Computed values

Q: What does DFT-r2SCAN give for lithium tantalate (Pnma)?
A: The calculated minimum vertical band gap is 3.185 eV.
Experimentally, LiTaO3 (R3c) has a smallest direct gap of 4.9 eV (298 K).

Task: estimate the r²SCANh result for CaHfPb2O6 (P4mm) (on the lattice of BaHfPb2O6).
Answer: calculated minimum vertical band gap 2.780 eV

Q: What does r²SCAN+rVV10 give for Sb2SSe2 (C2/m) (at p = 0.5 GPa)?
A: The calculated minimum vertical band gap is 0.884 eV.
Experimentally, Sb2SSe2 (alloy, Pnma) has a band gap of 1.25 eV (nanostructure, optical absorption).

Q: What does DFT-HSE06 give for Sn3Si2GeN8 (Cm)?
A: The calculated minimum vertical band gap is 2.402 eV and the harmonic average of the effective mass of holes over crystal directions is 0.697 m_e.